First-principles data

- ZrGe5As8 (I-4): PBEsol average volume per atom 21.9 Å³/atom
- KZnCoH6 (P312): SevenNet-0+D3(BJ) (machine-learned potential) (remark: doubtful; without LO-TO splitting) ω_max(Γ) 1592 cm⁻¹
- CuSnZn2O4 (Imm2): rev-vdW-DF2 formation energy -1.05 eV per atom
- BaMnOsO6 (P312), -4.5% biaxial strain in the (0001) plane: PBEsol (remark: doubtful) theoretical E_gap 0.00 eV
- Hf3PtS4Te4 (P2/m), +2% biaxial strain in the (100) plane: MVS N(E) within ~0.4 eV of EF 0.218 states/eV per atom
- K2AgCoCl6 (P-3m1): PBEsol (remark: doubtful) εs 7.8
- CBr4N2S3 (Pna2_1), at 2 GPa: HISS average electron effective mass 3.93 m₀
- HfPd4Al3 (R-3m): WC N(E) within ~0.2 eV of EF 0.476 states/eV per atom
- CrAlF6 (R-3): WC min. optical phonon freq. at Γ (imag. as negative) 121.8 cm⁻¹
- carbonyl sulfide (R3m), at 4 GPa: r2SCAN+D3(BJ)-ATM theoretical Eg^dir 4.651 eV
- Hf4VS8Te2 (P3m1): HSE03 theoretical E_gap 0.00 eV
- Y5Se7 (C2/m), on the lattice of Y5S7: r2SCAN theoretical E_gap 0.00 eV
- Fe3Co3Pt2 (P4mm): PBEsol average volume per atom 12.0 Å³/atom
- CoAlCl6 (C2): r2SCAN+rVV10 average volume per atom 20.8 Å³/atom
- Fe5B2Si (I4/mcm), +0.8% uniaxial strain along [100]: r2SCAN magnetic moment 1.41 μB per atom [measured: unstrained Fe5B2Si (tetragonal Cr5B3 type, I4/mcm): saturation moment per atom = 1.133 μB (ceramic, 5 K, SQUID magnetometry)]
- BeMnSe2 (I-42d): HLE17 magnetic moment 0.00 μB per atom
- ordered Mg0.2Hg0.8S0.4Se0.6 (Imm2): PET-MAD-S 1.6 (machine-learned potential) formation energy -0.48 eV per atom
- PbSi5CGe5 (P3m1): PBEsol average volume per atom 20.7 Å³/atom
- Ag3VSe4 (Ima2): SevenNet-l3i5 (machine-learned potential) formation energy -0.20 eV per atom
- YPdSi (P6_3/mmc): HSE06 min. optical phonon freq. at Γ (imag. as negative) 56.66 cm⁻¹
- Ga4Al2AsSb5 (C2): MACE-MPA-0 (machine-learned potential) formation energy -0.19 eV per atom
- Mg3Cd2BeSe6 (P3m1): GLLB-SC theoretical E_gap 2.59 eV
- Sn3SiO8 (I-42m): PBEsol εs 25.5
- ordered WS1.5Se0.5 (R3m), R3m order with 5% unlike pairs: r2SCAN+D3(BJ) average volume per atom 18.6 Å³/atom
- LaAuSi (P6_3mc): PBEsol min. optical phonon freq. at Γ (imag. as negative) 50.62 cm⁻¹
- PdCuGa2 (P4/mmm): HSE03 min. optical phonon freq. at Γ (imag. as negative) 84.55 cm⁻¹
- lead carbonate (Pmmn): rev-vdW-DF2 (remark: doubtful: two programs disagree under rev-vdW-DF2) average electron effective mass 1.65 m₀
- Nb5CrMn4 (P4/mmm): r2SCAN N(E) within ~0.2 eV of EF 0.418 states/eV per atom, spin polarization ratio near the Fermi energy -31.94 %, maximum atom-resolved spin moment 0.806 Bohr magnetons
- CS14 (R-3m): rVV10 average electron effective mass 0.50 m₀
- Cr5Ir (P4/mmm), +3% biaxial strain in the (001) plane: PBEsol (remark: doubtful) strain component in the direction normal to (001) -2.573 %
- YGeTaO6 (P312), -1% biaxial strain in the (0001) plane: r2SCAN lattice parameter a 5.053 Å, unit-cell edge length c 4.917 Å, ρ 6.698 g/cm3, mean nearest-neighbour (NN) spacing 1.951 Å, shortest O–neighbor distance in the first coordination shell 1.897 Å, distance from O to its farthest first-shell neighbor 1.983 Å
- MgCd2Te3 (Imm2): PET-MAD-S 1.6 (machine-learned potential) formation energy -0.75 eV per atom